Calculated properties

Task: estimate the HSE06 result for Ba2CdZnO2S2 (I-4m2).
Answer: calculated band gap 2.02 eV

Task: estimate the PBE result for ZrCrGe (Pnma).
Answer: calculated band gap 0.00 eV

Q: What does r2SCAN give for La4AsP3 (R-3m)?
A: The calculated band gap is 0.08 eV.

Task: estimate the PBE result for Ba2FeOsO6 (Fm-3m).
Answer: calculated band gap 0.00 eV

Q: What does r2SCAN+rVV10 give for HfSnSe3 (Pnma)?
A: The calculated band gap is 1.01 eV.

Task: estimate the r2SCANh result for RaBiO2I (Cmcm).
Answer: calculated band gap 3.94 eV

Task: estimate the r2SCAN+rVV10 result for SmBi2O4Br (P4/mmm) (remark: 4f levels left out).
Answer: calculated band gap 1.60 eV

Task: estimate the DD-r2SCANH with spin-orbit coupling result for CsAgCl2 (I-4m2).
Answer: calculated band gap 5.83 eV
When CsAgCl2 (Cmcm) is measured, the optical gap is 4.38 eV (powder, indirect, microcrystals grown with NaCl additive (Na/Ag = 0.5), Tauc plot).

Task: estimate the HSE06 result for Rb3Bi2Br9 (P1).
Answer: calculated band gap 4.07 eV
Experiment gives Rb3Bi2Br9 (orthorhombic, Pnma) a band gap of 2.62 eV.

Q: What does r2SCANh give for Mg2HfTiO6 (R3)?
A: The calculated band gap is 4.69 eV.

Q: What does r2SCAN give for Pt2Tl (Fd-3m)?
A: The calculated band gap is 0.00 eV.

Q: What does HSE06 give for Na3MgNbO5 (P-1)?
A: The calculated band gap is 5.00 eV.

Q: What does PBE give for Eu3Y4Rh4Te5 (R-3m)?
A: The calculated band gap is 0.00 eV.

Task: estimate the HSE06 result for mercury telluride (Pnma).
Answer: calculated band gap 1.33 eV
Measurements on HgTe (F-43m) find a band gap of 0 eV (a semimetal, at an unstated temperature).

Q: What does G0W0 with spin-orbit coupling give for CsLuMgO3 (Cmcm)?
A: The calculated band gap is 5.82 eV.

Q: What does r2SCAN give for NaUO3Br (Cmcm) (no spin)?
A: The calculated band gap is 1.97 eV.

Task: estimate the HSE06 result for CuNbI2Cl6 (Cm).
Answer: calculated band gap 1.51 eV

Task: estimate the r2SCAN result for CuClF (P21).
Answer: calculated band gap 1.49 eV

Task: estimate the HSE06 result for Tl2ZnSnTe4 (I-42m).
Answer: calculated band gap 0.78 eV

Q: What does r2SCAN give for ScPtGe (F-43m)?
A: The calculated band gap is 0.00 eV.

Q: What does HSE06 give for ThTiO4 (P21/c)?
A: The calculated band gap is 4.59 eV.

Task: estimate the DD-r2SCANH with spin-orbit coupling result for CsCuSe4 (P21).
Answer: calculated band gap 2.11 eV

Q: What does r2SCAN give for Cr(SO4)(OH) (C2/c)?
A: The calculated band gap is 2.45 eV.

Task: estimate the HSE06 result for LiAlSiO4 (Pc).
Answer: calculated band gap 7.03 eV